First-principles data

Q: What does rev-vdW-DF2 give for Al3Se4 in C2/m?
A: The lattice parameter a is 6.472 angstrom, the lattice constant b is 3.725 angstrom, the c lattice constant is 12.56 angstrom, the density is 4.419 g/cm³, the mean NN distance is 2.534 angstrom and the average bond length from Se to its 3 closest atoms is 2.546 angstrom.

When YbBr2 (Pbcn) is measured, a = 6.677, b = 8.167, c = 7.319 Å (single crystal, 293 K, single-crystal X-ray diffraction, on the paper's own axes).
Q: What does DFT (r2SCAN) give for orthorhombic ytterbium dibromide in #60 (remark: doubtful)?
A: The lattice parameter a is 6.605 angstrom, the lattice constant b is 8.157 angstrom and the c lattice constant is 7.269 angstrom.